Simulation summary

With GGA-PBE, we obtain for a (111)-oriented antifluorite magnesium germanide surface in #225 (slab thickness = 11.1 Å) an ionization energy of 3.30 eV.
Calculations on the (11-20) surface of InGaSb2 in P3m1 (4.5 Å film) with PBEsol+D3 yield an ionization energy of 4.96 eV.
With HSE06@PBE, we obtain for a (010)-oriented orthorhombic SnSi5 surface in #44 (11.9 Å thick hydrogen-passivated film) an ionization energy of 4.62 eV.
With LDA, we obtain for the (11-20) surface of CdZn4Te5 in R3m (8.7 Å film) an ionization energy of 5.37 eV.
Calculations on a 2D slab of HAlO2 with GGA-PBEsol yield an ionization energy of 5.71 eV.
With GGA-PBE, we obtain for a sheet of HgTiO2Cl2 (remark: doubtful) an ionization energy of 7.66 eV.
With HSEsol, we obtain for a (11-20)-oriented surface of trigonal Mg3P2 (magnesium phosphide) in #164 (slab thickness = 6.2 Å) an ionization energy of 5.03 eV.
Calculations on a (110)-oriented zinc-blende aluminum nitride surface (slab thickness = 6.2 Å) with GGA-PBEsol yield an ionization energy of 5.75 eV. In the lab, AlN (P63mc) shows an ionisation energy of 9.5 eV (air-exposed epitaxial film, unchanged after sputter and anneal, synchrotron ARUPS).
Calculations on a (11-20)-oriented trigonal ordered Cd0.75Zn0.25Se surface in #156 (slab thickness = 6.3 Å) with HSE06@PBE yield an ionization energy of 6.44 eV.
With GGA-PBE, we obtain for a (110)-oriented c-boron nitride surface (slab thickness = 5.1 Å) an ionization energy of 6.50 eV.
With r2SCAN+D3(BJ), we obtain for a sheet of gamma-GaSe in R3m (1 layer) an ionization energy of 6.06 eV. Experimentally, GaSe (P-6m2) has an ionisation energy of 5.4 eV (ultraviolet photoemission in ultrahigh vacuum).
With GGA-PBE, we obtain for a (010)-oriented monoclinic Al2LiNaO4 surface in #12 (slab thickness = 4.3 Å) an ionization energy of 5.00 eV.
Calculations on a 2D slab of monoclinic Ge5SiP6 in #8 (2 layers thick) with PBE0@PBE yield an ionization energy of 5.50 eV.
Calculations on a (001)-oriented surface of tetragonal AgReO4 (silver perrhenate) in #88 (slab thickness = 5.8 Å) with HSEsol yield an ionization energy of 8.70 eV.
With PBEsol+D3(BJ), we obtain for a (11-20)-oriented rhombohedral ordered InP0.5Sb0.5 surface in #160 (slab thickness = 6.6 Å) an ionization energy of 4.80 eV.
Calculations on a 2D slab of rhombohedral ordered In0.5Ga0.5Se in #160 (1L nanosheet) with PBE+D3(BJ) (remark: doubtful) yield an ionization energy of 5.85 eV.